Simulation summary

Sc3PtZn2 (P-3m1) by PBEsol with spin–orbit coupling => plasma frequency 3.6 eV, r.m.s. band velocity at the Fermi level 0.34 ×10⁶ m/s, logarithmic moment ωln of the Eliashberg function 10 meV, Allen–Dynes root-mean-square phonon frequency ω2 16 meV, electron-phonon coupling constant λ times mean square phonon energy 140 meV², λ-weighted median phonon energy 8.9 meV
Nd3Pt2 (R-3) by DFT (r2SCAN) => plasma frequency 2.1 eV, r.m.s. band velocity at the Fermi level 0.22 ×10⁶ m/s, N(EF) for both spins 0.93 per eV per atom, λep 0.80, transport electron-phonon coupling constant 0.79, phonon energy at which the cumulative transport electron-phonon coupling reaches half its total 7.3 meV
tungsten hemicarbide (P3̄1m, no. 162) by DFT (r2SCAN) => plasma frequency 5.1 eV, r.m.s. band velocity at the Fermi level 0.48 ×10⁶ m/s, logarithmic moment ωln of the Eliashberg function 16 meV, Allen–Dynes root-mean-square phonon frequency ω2 30 meV, electron-phonon coupling constant λ times mean square phonon energy 1000 meV², λ-weighted median phonon energy 14 meV
Zr₂CN (P4/mmm, no. 123) by DFT (r2SCAN) => plasma energy ħω_p along a 6.0 eV, ωp (E ∥ c) 6.4 eV
MnPd₇Ge₂ (I4/mmm, no. 139) by DFT (PBEsol) => ħω_p for each spin channel 2.6 eV, DOS at EF per spin channel 0.15 per eV per atom, EPC constant λ (each spin) 0.16, electron–phonon transport coupling constant λtr for carriers of either spin 0.16
Zr3Zn3C (Fd-3m) by DFT (r2SCAN) => plasma frequency 1.8 eV, r.m.s. band velocity at the Fermi level 0.15 ×10⁶ m/s, logarithmic moment ωln of the Eliashberg function 19 meV, Allen–Dynes root-mean-square phonon frequency ω2 25 meV, electron-phonon coupling constant λ times mean square phonon energy 430 meV², λ-weighted median phonon energy 19 meV
TiTc (Pm-3m) by DFT (r2SCAN) => plasma frequency 7.7 eV, r.m.s. band velocity at the Fermi level 0.66 ×10⁶ m/s, N(EF) for both spins 0.78 per eV per atom, λep 0.45, transport electron-phonon coupling constant 0.44, phonon energy at which the cumulative transport electron-phonon coupling reaches half its total 22 meV
HfB12 (Fm-3m) by PBEsol with spin–orbit coupling => plasma frequency 6.6 eV, r.m.s. band velocity at the Fermi level 1.15 ×10⁶ m/s, N(EF) for both spins 0.10 per eV per atom, λep 0.69, transport electron-phonon coupling constant 0.83, phonon energy at which the cumulative transport electron-phonon coupling reaches half its total 9.6 meV
HfZr2N3 (P-3m1) by DFT (r2SCAN) => plasma frequency 8.2 eV, r.m.s. band velocity at the Fermi level 0.98 ×10⁶ m/s, N(EF) for both spins 0.32 per eV per atom, λep 0.86, transport electron-phonon coupling constant 1.11, phonon energy at which the cumulative transport electron-phonon coupling reaches half its total 22 meV
rock-salt tantalum(IV) carbide by PBEsol with spin–orbit coupling => plasma frequency 8.3 eV, r.m.s. band velocity at the Fermi level 0.96 ×10⁶ m/s, logarithmic moment ωln of the Eliashberg function 23 meV, Allen–Dynes root-mean-square phonon frequency ω2 39 meV, electron-phonon coupling constant λ times mean square phonon energy 1200 meV², λ-weighted median phonon energy 17 meV; vs experimental value: plasma energy 7.9 eV (fit to optical phase data)
B19 MoIr (Pmma) by DFT (r2SCAN) => plasma energy ħω_p along a 7.1 eV, plasma energy ħω_p in the b direction 7.3 eV, ωp (E ∥ c) 6.6 eV
Sr₂Mg₃Zn₂ (C2/m, no. 12) by DFT (r2SCAN) => plasma frequency 4.6 eV, r.m.s. band velocity at the Fermi level 0.57 ×10⁶ m/s, N(EF) for both spins 0.69 per eV per atom, λep 0.46, transport electron-phonon coupling constant 0.46, phonon energy at which the cumulative transport electron-phonon coupling reaches half its total 12 meV
Ti₂Pd₃ (Cmcm, no. 63) by DFT (r2SCAN) => plasma energy ħω_p along a 2.7 eV, plasma energy ħω_p in the b direction 3.1 eV, ωp (E ∥ c) 3.3 eV
Li₃Hg (Fm3̄m, no. 225) by PBEsol with spin–orbit coupling => plasma frequency 6.3 eV, r.m.s. band velocity at the Fermi level 0.78 ×10⁶ m/s, logarithmic moment ωln of the Eliashberg function 7.5 meV, Allen–Dynes root-mean-square phonon frequency ω2 18 meV, electron-phonon coupling constant λ times mean square phonon energy 240 meV², λ-weighted median phonon energy 5.2 meV
Ni₂SbTe₂ (P6₃/mmc, no. 194) by DFT (r2SCAN) => plasma frequency 3.4 eV, r.m.s. band velocity at the Fermi level 0.47 ×10⁶ m/s, logarithmic moment ωln of the Eliashberg function 11 meV, Allen–Dynes root-mean-square phonon frequency ω2 14 meV, electron-phonon coupling constant λ times mean square phonon energy 67 meV², λ-weighted median phonon energy 11 meV
BaRh₂P₂ (I4/mmm, no. 139) by DFT (r2SCAN) => plasma frequency 4.3 eV, r.m.s. band velocity at the Fermi level 0.47 ×10⁶ m/s, logarithmic moment ωln of the Eliashberg function 17 meV, Allen–Dynes root-mean-square phonon frequency ω2 24 meV, electron-phonon coupling constant λ times mean square phonon energy 300 meV², λ-weighted median phonon energy 18 meV
Sr₂Au₃ZnGe₄ (P4̄m2, no. 115) by DFT (r2SCAN) => plasma energy ħω_p along a 5.2 eV, ωp (E ∥ c) 3.4 eV
ordered Zr₀.₅Ti₀.₅N (R3̄m, no. 166) by DFT (r2SCAN) => plasma frequency 7.5 eV, r.m.s. band velocity at the Fermi level 0.77 ×10⁶ m/s, logarithmic moment ωln of the Eliashberg function 30 meV, Allen–Dynes root-mean-square phonon frequency ω2 38 meV, electron-phonon coupling constant λ times mean square phonon energy 1200 meV², λ-weighted median phonon energy 27 meV
tetragonal lanthanum carbide by DFT (r2SCAN) => plasma frequency 5.7 eV, r.m.s. band velocity at the Fermi level 0.81 ×10⁶ m/s, logarithmic moment ωln of the Eliashberg function 21 meV, Allen–Dynes root-mean-square phonon frequency ω2 43 meV, electron-phonon coupling constant λ times mean square phonon energy 900 meV², λ-weighted median phonon energy 14 meV
NiAs-type PtSn (P6₃/mmc, no. 194) by DFT (r2SCAN) => plasma frequency 7.4 eV, r.m.s. band velocity at the Fermi level 1.12 ×10⁶ m/s, N(EF) for both spins 0.34 per eV per atom, λep 0.37, transport electron-phonon coupling constant 0.36, phonon energy at which the cumulative transport electron-phonon coupling reaches half its total 8.7 meV
Fe7Ir (P4/mmm) by DFT (PBEsol) => ħω_p (majority spin) 2.8 eV, majority-spin DOS at EF 0.50 per eV per atom, λ (majority spin) 0.23, majority-spin transport electron-phonon coupling constant 0.26, ħω_p (minority spin) 3.4 eV, minority-spin DOS at EF 0.26 per eV per atom
Y3Mg3CuZn2 (P-62m) by DFT (r2SCAN) => plasma energy ħω_p along a 2.9 eV, ωp (E ∥ c) 4.8 eV
MgPt₅P (P4/mmm, no. 123) by DFT (r2SCAN) => plasma frequency 4.5 eV, r.m.s. band velocity at the Fermi level 0.53 ×10⁶ m/s, logarithmic moment ωln of the Eliashberg function 13 meV, Allen–Dynes root-mean-square phonon frequency ω2 18 meV, electron-phonon coupling constant λ times mean square phonon energy 79 meV², λ-weighted median phonon energy 12 meV
CsCl-type TiOs by DFT (r2SCAN) => plasma frequency 4.2 eV, r.m.s. band velocity at the Fermi level 0.77 ×10⁶ m/s, N(EF) for both spins 0.16 per eV per atom, λep 0.09, transport electron-phonon coupling constant 0.08, phonon energy at which the cumulative transport electron-phonon coupling reaches half its total 28 meV